Calculated properties

* HfTaSb<sub>2</sub> (hafnium tantalum antimonide) in #4: r2SCAN incompressibility 136 GPa
* FePS in #14, substitutional silicon on the phosphorus site, 25% Si doping: PBEsol+SOC (remark: doubtful: the moment doesn't fit the electron count, so bands are partly filled on this k-mesh) theoretical ε(lowest unoccupied) − ε(highest occupied) 0.000 eV
* elpasolite Cs2NaLaCl6 in Fm-3m, neutral Cs vacancy, 30-atom cell, from the pure elements: PBEsol (remark: doubtful: the cell's symmetry or starting geometry may have kept it from a lower structure) defect formation enthalpy ΔH<sub>f</sub> 5.50 eV
* intermetallic CoCuAl in #11, (100)-oriented surface, 11.5 Å thick film: r2SCAN+rVV10 (remark: doubtful: it includes the strain energy of another functional's geometry) surface energy γ 2.12 J/m2
* powellite (calcium molybdate), (001)-oriented surface, 8.5 Å thick film: HSE06 theoretical energy band gap 4.83 eV; vs experiment: bulk CaMoO4 (I41/a): band gap 4.76 eV (single crystal, optical absorption edge)
* intermetallic Ta<sub>3</sub>Mo<sub>5</sub> in #107, substitutional titanium on the tantalum site (next to 8 Mo and 6 Ta), 1 in every 12 substituted: HSE06 substitutional energy 0.25 eV
* Al<sub>3</sub>InAs<sub>2</sub>Sb<sub>2</sub> in #156, (11-20)-oriented surface, 10.6 Å thick film: SCAN ionisation energy 4.95 eV
* ordered Sr<sub>0.5</sub>Ca<sub>0.5</sub>I<sub>2</sub> in #10, substitutional tellurium on the iodine site (next to 1 Ca and 2 Sr), 1 in every 16 substituted: r2SCAN+D3(BJ) net spin magnetic moment per cell 1 Bohr magnetons, maximum local spin moment 0.613 Bohr magnetons